First-principles data

Calculations on tetragonal BaNiRuGe2 (100) in I-4m2 (8.1 Å thick film) with HSE03 yield a work function Φ of 3.4 eV.

With r2SCAN+rVV10, we obtain for a neutral missing Zn atom in monoclinic Zr6FeZn in C2/m (supercell size: 32 atoms, reference: pure elements) (remark: doubtful: it includes the strain energy of another functional's geometry) an E_f of 1.5 eV.

Calculations on monoclinic Nb2Sn4S6Se5Cl in Cm (small pair separation) with MS-B86bl (remark: doubtful: the average over energy may be far from the value at the Fermi level itself, and can even change the other way) yield a density of states within about 0.4 eV of the Fermi energy of 0.167 states/eV per atom.

With HSE06 hybrid DFT, we obtain for hexagonal Li3As (0001) in P63/mmc (7.8 Å thick film) a CBM depth below vacuum of 1.5 eV.

Calculations on a Mo-for-vanadium substitution in α-Cu3V2O8 in P-1 (1/4 substitution) with PBEsol0 (remark: doubtful) yield a calculated maximum bandgap in the neighbourhood of the Fermi energy of 1.142 eV. Experiment gives undoped Cu3V2O8 (P-1) a band gap of 2.18 eV (powder, diffuse reflectance).

With DFT (PBEsol), we obtain for tetragonal ZrRu2SiGe in I4mm a cell volume per atom of 16 Å^3/atom.

With HSE06 hybrid DFT, we obtain for trigonal Y2Pt4InAl in P-3m1 a calculated E_g of 0.0 eV.

Calculations on tetragonal Ta4NbGe3 (100) in I4/mcm (10.1 Å thick film) with optB88-vdW (remark: doubtful: it includes the strain energy of another functional's geometry) yield a surface energy σ of 2.5 J/m².